DFT (LDA) predicts that Ni$_{3}$PtSi$_{2}$ (P4mm, No. 99) has a density of states within about 0.2 eV of the Fermi energy of 0.198 states/eV per atom.
DFT-HSE06 gives BiZnBaH (P3m1, No. 156) a calculated bandgap energy of 0.95 eV.
DFT-PBEsol predicts that Ta4NbVN6 (P-6) has an E$_{f}$ of -1.29 eV/atom.
DFT-PBEsol gives LiBeSb (P63mc) a V/N of 16.6 Å^3/atom. In the lab, LiBeSb (P63mc) shows a volume of 16.78 Å³/atom (diffraction).
PET-OMAD-S+D3(BJ) (machine-learned potential) predicts that C$_{2}$HgN$_{2}$ (I$\bar{4}$2d, No. 122) (at p = 1 GPa) has a V/N of 18.1 Å^3/atom. When C2HgN2 (I-42d) at ambient pressure is measured, the volume is 20.90 Å³/atom (diffraction).
DFT-r2SCAN predicts that ZrScMg (P3m1, No. 156) has a frequency of the lowest Γ-point optical mode (negative values denote imaginary frequencies) of 102.1 cm-1, a ρ$_{ab}$ (phonon-limited, 300 K) of 97.79 μΩ·cm, a phonon-limited resistivity along the c axis at 300 K of 222.8 μΩ·cm, an electron-phonon coupling strength λ of 0.675 and an electron MFP at 300 K of 1.880 nm.
rev-vdW-DF2 gives Al$_{4}$Sc$_{3}$YSi$_{4}$ (Cm, No. 8) a calculated bandgap energy of 0.00 eV.
RPA@PBEsol gives PtAl3 (R-3m) (remark: doubtful: it includes the strain energy of another functional's geometry) an E$_{f}$ of -0.42 eV/atom.
r²SCAN+rVV10 predicts that Ru$_{4}$Sr$_{2}$Ge$_{2}$AsP (Amm2, No. 38) (remark: doubtful) has a density of states within about 0.2 eV of the Fermi energy of 0.427 states/eV per atom.
DFT-HSE06 gives Zn$_{5}$HgMg$_{2}$S$_{8}$ (P3m1, No. 156) a calculated direct gap E$_{g}$,dir of 2.167 eV.
DFT-PBEsol gives YbPdAu4 (F-43m) a frequency of the lowest Γ-point optical mode (negative values denote imaginary frequencies) of 26.92 cm-1.
DFT-r2SCAN gives RbH$_{2}$SeI (Pmma, No. 51) an E$_{f}$ of -0.72 eV/atom.
DFT (LDA) gives BiBaKI$_{6}$ (P312, No. 149) an E$_{f}$ of -1.41 eV/atom.
SOGGA predicts that WFe2Ni (P4/mmm) (at 2.5 GPa) has a net spin moment of 0.39 Bohr magnetons per atom.
rev-vdW-DF2 gives alpha-O (C2/m) (at 4.5 GPa) a frequency of the lowest Γ-point optical mode (negative values denote imaginary frequencies) of 49.11 cm-1.
AM05 predicts that NiRhSi$_{2}$ (P4mm, No. 99) has a V/N of 12.2 Å^3/atom.
HSEsol predicts that AlB$_{4}$N$_{5}$ (Imm2, No. 44) has a calculated direct gap E$_{g}$,dir of 4.623 eV.
BEEF-vdW gives Y2ZnC (P63/mmc) a V/N of 21.3 Å^3/atom.
PET-OMAD-S (machine-learned potential) predicts that In$_{2}$Rh (Fm$\bar{3}$m, No. 225) has a V/N of 20.8 Å^3/atom.
DFT-PBEsol predicts that CsClF$_{6}$ (R$\bar{3}$, No. 148) (ε$_{biax}$ = +1.6% in the (0001) plane) has an ε$_{s}$ of 9.9.
BEEF-vdW predicts that CuC$_{2}$NH$_{2}$I (P$\bar{1}$, No. 2) has a V/N of 16.8 Å^3/atom.
sX-LDA gives BaC$_{2}$ (C2/c, No. 15) a calculated direct gap E$_{g}$,dir of 2.878 eV.
DFT-PBEsol gives HfGeO$_{4}$ (I$\bar{4}$m2, No. 119) a frequency of the lowest Γ-point optical mode (negative values denote imaginary frequencies) of 141.3 cm-1, an orientationally averaged electronic relative permittivity ε$_{r}$,∞ of 4.219, a n$_{∞}$ (orientational average) of 2.054 and an optical birefringence (extraordinary minus ordinary) of 0.012.
vdW-DF gives ZnCu$_{2}$SiO$_{4}$ (C2/m, No. 12) (remark: doubtful) a hole effective mass (harmonic mean over directions) of 2.352 m_0.